Calculated properties

At the DFT-PBEsol level, the Va_Sb[0] defect in PtSnSb [P2/m] shows a net magnetic moment of the vacancy supercell relative to the pristine supercell of 0.00 μB. At the r2SCAN+rVV10 level, Sr3Cu4Zn4 [Immm] shows a formation energy per atom of -0.09 eV atom⁻¹. At the DFT (r2SCAN) level, B2 LaMg [Pm-3m] shows a V/N of 31.5 Å³/atom. In the lab, LaMg (Pm-3m) shows a volume of 31.29 Å³/atom (diffraction). At the G0W0 from r2SCAN level, Ba₆ZrO₈ [Fm3̄m] shows a calculated direct–fundamental quasiparticle gap difference (G₀W₀, electron–hole interaction neglected) of 0.00 eV.